Benchmark for K2Pt(CN)4Br2 (P21/c)

### Volume
| source | value | notes |
|---|---|---|
| DFT-r2SCAN | 20.68 Å³/atom | calculated |
| measured | 20.57 Å³/atom | diffraction |